formula & symmetry & case & measured & method & theoretical E_g [eV] \\
\hline
Al6TaTi & Cmmm & +1.5% (001) biaxial strain & - & r2SCAN meta-GGA & 0.00 \\
Cu2CsBr3 & Cmcm & -1.2% (001) biaxial strain & unstrained Cu2CsBr3 (Cmcm): optical gap = 3.89 eV (powder, photoluminescence excitation peak at room temperature) & PBE0+D4 & 4.07 \\
AlIn3Sb3As & Pm & ε_[010] = +1.2%, uniaxial & - & r2SCAN meta-GGA & 0.00 \\
Hf2Nb3N5 & P-6m2 & - & - & DFT-LDA & 0.00 \\